First-principles data

As measured, unstrained PbFCl (P4/nmm) has a band gap of 5.2 eV (single crystal, reflection spectroscopy). At the r²SCAN+rVV10 level, PbFCl (Pmmn) (under -2% of biaxial strain in the (100) plane) shows a theoretical widest DOS gap near the Fermi level E_F of 3.910 eV and a theoretical highest occupied to lowest unoccupied eigenvalue gap of 3.910 eV. At the r2SCAN level, the (110) surface of NbW2CrP2 (P4mm) (4.5 Å film) (remark: doubtful: it includes the strain energy of another functional's geometry) shows a surface energy γ of 1.74 J m⁻². According to PBEsol+D3(BJ), a Sr substitutional on Cs (10-fold site) in Cs2P3 (Fmmm) (Sr doping level: 12.5%) (remark: doubtful) has a theoretical widest DOS gap near the Fermi level E_F of 0.523 eV. According to r²SCAN0, the (110) surface of chalcopyrite CuAlSe2 (I-42d) (6.0 Å film) has a conduction band minimum below the vacuum level of 4.36 eV. At the GFN1-xTB (tight binding) level, ordered Sn0.1Ge0.1Si0.8C (Pm) (remark: doubtful) shows a conduction-band effective mass of 0.48 m₀. According to SevenNet-0 (machine-learned potential), the (100) surface of PtNi2Al3 (Cmmm) (6.2 Å film) has a surface energy γ of 1.11 J m⁻². At the PBE+D3(BJ) level, a sheet of SSeV (P6_3mc) (4-layer-thick film) shows a total magnetic moment per atom of 0.28 Bohr magnetons per atom. According to PET-OMAD-S (machine-learned potential), the (100) surface of LaPd2Ge2 (I4/mmm) (6.5 Å film) has a surface energy γ of 1.11 J m⁻². According to rev-vdW-DF2, a sheet of ordered BiSbSe0.5Te2.5 (C2/m) (3-layer-thick film) has an ionisation energy of 5.10 eV. According to PBE, LaSi2Zn3 (P6/mmm) has a density of states within about 0.4 eV of the Fermi energy of 0.383 states/eV per atom. At the PBE+D3 level, the (11-20) surface plane of BrMg2P (R3m) (12.7 Å thick film) shows an ionisation energy of 5.37 eV. Measurements on GeSe (Pnma) find an electron affinity of 4.27 eV (ionisation energy less the band gap). At the LDA level, a sheet of orthorhombic germanium selenide (2-layer-thick film) shows a conduction band minimum below the vacuum level of 3.75 eV. According to PBEsol, a Ga substitutional on Al (site 3 of 4) in Al2AsN (Cm) (1 out of 16) has a density of states within about 0.4 eV of the Fermi energy of 0.057 states/eV per atom. According to PBEsol, the (010) surface plane of monoclinic hafnia (P2_1/c) (7.8 Å thick film) has an ionisation energy of 3.73 eV. According to PBE, a neutral vacant C site in gamma-molybdenum monocarbide (P-6m2) (36 atoms per supercell) has a density of states within about 0.4 eV of the Fermi energy of 0.278 states/eV per atom. According to PET-OMat-S (machine-learned potential), the (11-20) surface plane of AsIMg2 (P3m1) (8.2 Å thick film) has a surface energy γ of 0.40 J m⁻². According to PBEsol, the (100) surface of TiNbO4 (I-4m2) (5.9 Å film) has a total magnetic moment per atom of 0.02 Bohr magnetons per atom. At the PBE level, the (110) surface plane of cubic potassium fluorosilicate (Fm-3m) (5.7 Å thick film) (remark: doubtful: it includes the strain energy of another functional's geometry) shows a surface energy γ of 0.35 J m⁻². According to r2SCAN, Cd3S2Se (Cmc2_1) has a unit cell dimension a of 12.68 angstrom, a unit-cell edge length b of 7.315 angstrom and a lattice constant c of 6.875 angstrom. At the r2SCAN level, a sheet of S2Se4W3 shows a theoretical band gap of 1.72 eV. According to PW91, the (100) surface plane of ordered Hf0.5Ti0.5Si (Pmn2_1) (3.7 Å thick film) (remark: doubtful: it includes the strain energy of another functional's geometry) has a surface energy γ of 1.88 J m⁻². According to PBE, the (010) surface plane of ordered Al0.5Ga0.5P0.5As0.5 (Pmc2_1) (20.4 Å thick film) has an ionisation energy of 5.01 eV. At the PBEsol level, the (110) surface plane of ZrSiO4 (zirconium silicate) (I4_1/amd) (9.3 Å thick film) shows a theoretical smallest direct gap of 4.470 eV. At the PBE level, a F substitutional on O (site 1 of 4) in O8Ru2TiW (Cmm2) (F doping level: 3.12%) shows a unit cell dimension a of 6.698 angstrom, a unit-cell edge length b of 6.817 angstrom, a lattice constant c of 5.757 angstrom, an average distance from the impurity site to the 3 nearest atoms of 2.175 angstrom and a relative change in mean atomic volume of 0.706 %. In the lab, ScB2 (P6/mmm) shows a volume of 10.08 Å³/atom (diffraction). At the PBE level, AlB2-type scandium diboride (P6/mmm) shows an atomic volume of 10.1 Å³/atom. According to PBE0@PBE, the (110) surface plane of zinc-blende Si0.5Ge0.5 (H-terminated 7.9 Å slab) has an ionisation energy of 5.26 eV. At the PBE level, the (100) surface plane of Cu5Ni (C2/m) (11.4 Å thick film) shows a workfunction of 4.49 eV. At the PBEsol level, the (001) surface of rock-salt InN (Fm-3m) (11.6 Å film) shows a surface energy γ of 0.93 J m⁻². At the LDA level, a Ga substitutional on Ge in Bi2GeTe4 (R-3m) (1 out of 4) shows a substitution energy E_sub of -0.15 eV. According to r²SCAN+rVV10, NbWMo2S8 (P1) has a density of states within about 0.4 eV of the Fermi energy of 0.225 states/eV per atom. Experiment gives AsLiSe2 (Cc) a band gap of 1.11 eV (powder). At the HSE06@PBE level, AsLiSe2 (C2/m) shows a theoretical smallest direct gap of 0.318 eV. At the PBE level, ordered Cd0.25Hg0.25Mg0.375Zn0.125Se (Cm) shows a conduction-band effective mass of 0.09 m₀.